First-principles data

Crystal & Symmetry & Method & Remark & E$_{form}$ [eV/atom] & observed \\
\hline
β1-trinickel silicide & - & optB88-vdW & - & -0.39 & formation enthalpy -149 kJ/mol (298 K) \\
EuKPSe$_{4}$ & P2$_{1}$/m & revPBE & - & -0.96 & - \\
spinel Sn3N4 & Fd-3m & vdW-DF3-opt2 & - & 0.07 & - \\
Cu$_{3}$Ba$_{2}$O$_{4}$Cl$_{2}$ & I4/mmm & r²SCAN & - & -1.78 & - \\
YCsTe$_{3}$O$_{8}$ & R-3 & HSE & - & -1.68 & - \\
NiNb2O6 & Pbcn & r2SCAN+D3 & - & -2.56 & - \\
NiLuSi$_{3}$ & Cmmm & RPBE & - & -0.61 & - \\
1T-vanadium diselenide & P-3m1 & r²SCAN & - & -0.84 & - \\
LuSi & Cmcm & HSE & - & -0.82 & - \\
NaCrSi2O6 & C2/c & rVV10 & - & -2.61 & - \\
Nb$_{3}$CuO$_{8}$ & P2$_{1}$/c & r2SCAN+D3 & - & -2.57 & - \\
TlAgTe2 & I-4m2 & r2SCAN0 & - & -0.03 & formation enthalpy -62.1 kJ/mol, or -0.1609 eV/atom (298 K, EMF) \\
osmium digermanide & C2/m & OFR2 & - & -0.07 & - \\
tetragonal CsAuBr3 perovskite & I4/mmm & PBE0 & - & -0.99 & - \\
tetragonal BiOI & P4/nmm & B3LYP & it relaxed far from the starting structure & -0.92 & - \\
Re$_{4}$Si$_{7}$ & Cm & B3LYP & - & -0.28 & - \\
In$_{2}$Na$_{2}$GeSe$_{6}$ & Cc & GGA-PBEsol & - & -0.66 & - \\
BaV$_{2}$O$_{6}$·H$_{2}$O & P2$_{1}$2$_{1}$2$_{1}$ & SCAN & - & -2.43 & - \\
cesium triborate & P2$_{1}$2$_{1}$2$_{1}$ & r2SCAN+D4 & - & -2.60 & - \\
rock-salt TiN & Fm-3m & HSE06+D3 & - & -1.99 & formation enthalpy -334 kJ/mol \\
thallium arsenic selenide & R3m & r2SCAN, corrected for spin-orbit coupling & - & -0.33 & - \\
AgAsSe2 & R-3m & GGA-PBE & - & -0.07 & AgAsSe2 (phase not stated): formation enthalpy -54.4 kJ/mol (298 K, EMF) \\
Cu$_{3}$Bi$_{6}$S$_{10}$I & Pnma & HSE & - & -0.36 & - \\
SrLiBO$_{3}$ & P2$_{1}$/c & r²SCAN & - & -2.85 & - \\
delafossite palladium cobaltate & - & RPBE & - & -0.69 & - \\
Rb$_{2}$Zn$_{3}$Se$_{4}$O$_{12}$ & P2$_{1}$/c & revPBE+D3 & - & -1.16 & - \\
otavite (CdCO3) & R-3c & BEEF-vdW, with its ensemble's spread & - & -1.37 & formation enthalpy -750.6 kJ/mol \\
NaCl-type rubidium iodide & - & GGA-PBE & - & -1.51 & formation enthalpy -330 kJ/mol (298 K, thermochemical table) \\
tungsten tetraboride & P6$_{3}$/mmc & r2SCAN, corrected for spin-orbit coupling & - & -0.23 & - \\
SnZrPd$_{2}$ & Fm-3m & r²SCAN & - & -0.75 & - \\
zinc telluride & F-43m & BLYP & - & -0.56 & formation enthalpy -30 kcal/mol (298 K) \\
BaCoF4 & Cmc21 & PBE+D3 & - & -2.83 & - \\